First-principles data

(110)-oriented InAlN₂ surface [I4̄2d, No. 122], 9.9 Å slab by r²SCAN => calculated minimum direct band gap 1.676 eV [observed: Al0.5In0.5N (alloy, wurtzite, P63mc): optical gap 2.56 eV (film, sputtered on sapphire, degenerate n-type 10^20-10^21 cm-3, Burstein-Moss shifted)]
(010)-oriented SnGe₄Si surface [Imm2, No. 44], hydrogen-terminated film, 8.2 Å thick by HSE06 => calculated minimum direct band gap 1.517 eV
(110)-oriented Li₂GeO₃ surface [Cmc2₁, No. 36], 4.8 Å slab by RPBE => calculated minimum direct band gap 3.377 eV [observed: bulk Li2GeO3 (Cmc21): optical gap 6.0 eV]
AlN, (11-20) film, about 11 Å thick, with Sc for the outermost Al by GGA-PBE => calculated minimum direct band gap 2.031 eV
Hf2ZrS6 [R-3], sheet, 2 layers by r²SCAN+rVV10 => calculated minimum direct band gap 1.905 eV
(110)-oriented ScAlN₂ surface [P4/mmm, No. 123], 4.3 Å slab by GGA-PBE => calculated minimum direct band gap 1.037 eV
Sb₂SSeTe [R3m, No. 160], two-dimensional structure, 1-layer-thick film by PBEsol+D3 => calculated minimum direct band gap 1.097 eV
NaBeAs [P63/mmc] by HSEsol => calculated minimum direct band gap 2.128 eV